Simulation summary

We ran HSE06@PBE on orthorhombic Al1 Ga2 N3 (space group #44) and found that its computed bandgap is 3.81 eV. Experimentally, Al1 Ga2 N3 (alloy, P63mc) has a band gap of 4.09 eV (film, photoluminescence peak).
We ran GGA-PBE on tetragonal Hf1 O4 Pb1 (space group #115) and found that its computed bandgap is 0.35 eV.